Calculated properties

Crystal; Space group; System; Method; Result; measured
Cs2Li5Zn2Cl11; R3; compare: mixture; DFT (PBE); "PBE-optimized volume 28.47 Å3/atom; GGA-PBE formation energy E_form -1.702 eV/atom"; -
NaCaSbO₄; P2/m, monoclinic; compare: mixture; DFT (PBE); "PBE-optimized volume 13.22 Å3/atom; GGA-PBE formation energy E_form -2.007 eV/atom"; -
Rb₂KScF₆; R3, rhombohedral; compare: structure; DFT (PBE); "PBE-optimized volume 20.36 Å3/atom; GGA-PBE formation energy E_form -3.282 eV/atom"; Rb2KScF6 (P21/c): volume 18.16 Å³/atom (150 K, diffraction)
CuNiO₂; P3₁21, trigonal; compare: mixture; DFT (PBE); "PBE-optimized volume 9.64 Å3/atom; GGA-PBE formation energy E_form -0.555 eV/atom; PBE maximum on-site magnetic moment 1.14 Bohr magnetons"; -
cubic Heusler LuPt₂In; -; compare: structure; DFT (PBE); "PBE-optimized volume 19.10 Å3/atom; GGA-PBE formation energy E_form -0.904 eV/atom"; -
Cs₂RbCaF₅; Pmm2, orthorhombic; compare: mixture; DFT (PBE); "PBE-optimized volume 23.36 Å3/atom; GGA-PBE formation energy E_form -3.082 eV/atom"; -
Sr2Ac6O11; R-3m; compare: mixture; DFT (PBE); "PBE-optimized volume 18.62 Å3/atom; GGA-PBE formation energy E_form -3.139 eV/atom"; -
NbNiB; Cmcm; compare: mixture; DFT (PBE); "PBE-optimized volume 11.26 Å3/atom; GGA-PBE formation energy E_form -0.590 eV/atom"; volume 11.41 Å³/atom (diffraction)
Ba3Y2UO9; P63/mmc; compare: mixture; DFT (PBE); "PBE-optimized volume 17.42 Å3/atom; GGA-PBE formation energy E_form -3.156 eV/atom"; -
NbAl₄; P4/nmm, tetragonal; compare: mixture; DFT (PBE); "PBE-optimized volume 16.17 Å3/atom; GGA-PBE formation energy E_form -0.311 eV/atom"; -
Cs₂Rb₂Al₅F₁₉; P4/mmm, tetragonal; compare: mixture; DFT (PBE); "PBE-optimized volume 14.96 Å3/atom; GGA-PBE formation energy E_form -3.320 eV/atom"; -
eta-MgZn₂; -; compare: elements; DFT (PBE); "PBE-optimized volume 16.68 Å3/atom; GGA-PBE formation energy E_form -0.141 eV/atom"; volume 16.23 Å³/atom (diffraction), formation enthalpy -41.4 kJ/mol, or -0.143 eV/atom (298 K, acid solution calorimetry)
In₂Sn₇; R3̄m, rhombohedral; compare: mixture; DFT (PBE); "PBE-optimized volume 28.16 Å3/atom; GGA-PBE formation energy E_form 0.038 eV/atom"; -
Ba₂(BO₃)(NO₃); Pmmn, orthorhombic; compare: mixture; DFT (PBE); "PBE-optimized volume 14.15 Å3/atom; GGA-PBE formation energy E_form -1.968 eV/atom"; -
Na2S; P-62m; compare: structure; DFT (PBE); "PBE-optimized volume 21.53 Å3/atom; GGA-PBE formation energy E_form -1.038 eV/atom"; "Na2S (Fm-3m): volume 23.39 Å³/atom (diffraction); Na2S (cubic, Fm-3m): formation enthalpy -372 kJ/mol (298 K)"
CsGeF₃; R3m, rhombohedral; compare: mixture; DFT (PBE); "PBE-optimized volume 22.85 Å3/atom; GGA-PBE formation energy E_form -2.458 eV/atom"; -